Task: estimate the PBE0@PBE result for orthorhombic PbCl2 ((001) plane strained biaxially by +4.5%).
Answer: calculated band gap 5.36 eV
Measurements on PbCl2 (Pnma) find a band gap of 4.86 eV (probably a direct gap, at an unstated temperature, from optical spectra, on microcrystals embedded in NaCl).

Q: What does DFT-PBEsol give for Hf2ZrNbO8 (space group Amm2) (+1.5% uniaxial strain along [100])?
A: The volume is 10.8 Å³ per atom.

Task: estimate the DFT-r2SCAN result for PbWO5 (space group Pm) (on the lattice of HfWO5).
Answer: mean distance to the nearest neighbour 1.905 Å and mean distance from the Pb site to its 6 nearest neighbours 2.147 Å

Q: What does DFT-r2SCAN give for monoclinic KTl2NiF6 (space group C2/m, no. 12)?
A: The net magnetic moment is 0.10 μB per atom.

Q: What does PET-OMAD-S (machine-learned potential) give for InGaAsSb (space group P3m1)?
A: The elastic constant C44 is 17.82 GPa, the Poisson's ratio (Hill average) is 0.307, the Vickers hardness (empirical estimate) is 3.219 GPa, the longitudinal speed of sound in a polycrystal is 3.709 km/s, the transverse speed of sound in a polycrystal is 1.957 km/s and the elastic Debye temperature is 213.4 K.

Q: What does DFT (LDA) give for rhombohedral PbCdSSe (space group R3m, no. 160)?
A: The mean electron effective mass is 0.21 electron masses.

Task: estimate the DFT (LDA) result for orthorhombic PbHfSi2O8 (space group Imm2, no. 44).
Answer: hole mass (harmonic mean over directions) 1.690 m_e

Q: What does optB86b-vdW give for tetragonal TiCrN2 (space group P4/mmm, no. 123) ((110) plane strained biaxially by -2.4%)?
A: The density of states within about 0.2 eV of the Fermi level is 0.415 states/eV per atom, the mean Fermi velocity is 4.673 10⁵ m/s, the spin polarisation near the Fermi level is 6.08 % and the largest spin moment on one atom is 2.185 μB.

Task: estimate the BLYP result for rock-salt ZrN (space group Fm-3m).
Answer: density of states within about 0.2 eV of the Fermi level 0.359 states/eV per atom and mean Fermi velocity 9.622 10⁵ m/s

Task: estimate the DFT-HSE06 result for a sheet of AlPN2 (+1.6% biaxial strain in its plane).
Answer: electron affinity 4.11 eV

Task: estimate the DFT-r2SCAN result for cubic SrTiO3 (space group Pm-3m, no. 221).
Answer: calculated band gap 2.23 eV
Experiment gives SrTiO3 (Pm-3m) a band gap of 3.2 eV (bulk).

Q: What does DFT-r2SCAN give for cubic Cr6SiAs (space group Pm-3, no. 200) (remark: doubtful)?
A: The density of states within about 0.2 eV of the Fermi level is 0.700 states/eV per atom.

Task: estimate the DFT-r2SCAN result for orthorhombic MnGeO4 (space group Cmmm, no. 65) (remark: not the ground state).
Answer: net magnetic moment 0.50 μB per atom

Q: What does DFT-PBEsol give for PtHgO2 (space group P21/c) (-1% uniaxial strain along [010])?
A: The volume is 14.8 Å³ per atom.

Q: What does PET-MAD-S 1.6 (machine-learned potential) give for cubic AgInSn (space group F-43m, no. 216)?
A: The volume is 25.9 Å³ per atom.

Task: estimate the DFT-PBE result for monoclinic Pt3NiGe2Si2 (space group Pm, no. 6).
Answer: shortest distance from Ge to its first shell of neighbours 2.441 Å and longest distance from Ge to its first shell of neighbours 2.867 Å

Q: What does MEAM (force field) give for tetragonal Pt3Al (space group I4/mcm, no. 140)?
A: The energy relative to the P4/mbm structure is 0.00 meV/atom.

Q: What does DFT-PBEsol give for Au3InBi4 (space group P-3m1)?
A: The volume is 26.4 Å³ per atom.

Task: estimate the DFT-HSE06 result for Li2VSe2 (space group P-4m2).
Answer: largest spin moment on one atom 2.606 μB

Q: What does SevenNet-l3i5 (machine-learned potential) give for MgZnSnO4 (space group Imma) (+0.8% biaxial strain in the (001) plane)?
A: The energy relative to the unstrained cell is 0.658 meV/atom and the mean in-plane stress, positive in tension is 1.093 GPa.

Task: estimate the DFT (LDA) result for tetragonal Ga3Al (space group I4/mmm, no. 139) (pressurized to 8 GPa).
Answer: volume 15.3 Å³ per atom

Q: What does DFT-r2SCAN give for Ge2HfTiO6 (space group I4mm) (remark: without LO-TO splitting)?
A: The highest zone-center phonon frequency is 867 cm⁻¹.

Task: estimate the DFT-r2SCAN result for Ba3ZrTi2O9 (space group P4/mmm) (+3% shear strain between [100] and [001]).
Answer: mean electron effective mass 0.71 electron masses

Q: What does DFT-r2SCAN give for Cd2Zn2Se3Te (space group Cm) (-1.5% biaxial strain in the (001) plane)?
A: The calculated band gap is 0.78 eV.